Within r²SCAN, the (110) surface of Rh [Fm-3m] is found to have a surface energy of 2.66 J/m².
Within r²SCAN, the ThSbSe (001) surface [P4/nmm] (remark: on (001), next to Th) is found to have an activation barrier Ea for dissociative adsorption of H₂(g) calculated with the r2SCAN functional of 1.18 eV, an energy barrier for H₂ dissociation from the molecularly adsorbed state (r²SCAN) of 1.26 eV, a transition-state (TS) energy for H₂ splitting at the r2SCAN level of 1.18 eV and a r2SCAN energy of H₂ fragments coadsorbed on neighboring sites of 0.69 eV.
Within r2SCAN+rVV10, NaF₂ [Pnnm] is found to have a formation energy from the elements of -1.98 eV/atom.
Within r²SCAN, the HgZn₂Si₃As₆ (012) surface [I2₁2₁2₁] is found to have a surface energy of 0.70 J/m².
Within r²SCAN, Cu₇HgTeI₇ [R3m] is found to have a K0 of 39 GPa.
Within r2SCAN+U, CuMg₈Mn₇O₂₄ [P1̄] is found to have a volume of 9.7 Å³/atom.
La₂TiO₅ [C2/c] was studied in HSE, where its formation energy from the elements equals -3.50 eV/atom.
the Co₃Be₂Si (101̄3) surface [P3̄m1] (spin polarisation off) was studied in r²SCAN, where its surface energy equals 3.18 J/m².
Within r²SCAN, In₂GaO₄F [Pnma] is found to have a crystallographic density Dx of 6.72 g cm⁻³, a decomposition energy (negative if stable) of 60 meV/atom and a cohesive energy of 4.52 eV/atom.
SrSiN2 [P21/c] was studied in PBEsol ΔSCF, scaled to measurement, where its energy of the first 4f→5d absorption band of Ce³⁺ equals 3.16 eV and its emission energy Eem of the 5d → 4f transition of Ce³⁺ equals 2.59 eV.
Bi₂O₂(TeO₃) [Aem2] was studied in r2SCAN+rVV10, where its magnetic moment equals 0.00 μ_B/atom.
Within r²SCAN, the (100) surface of orthorhombic MgGeN2 [Pna21] is found to have a VBM depth below vacuum of 4.97 eV.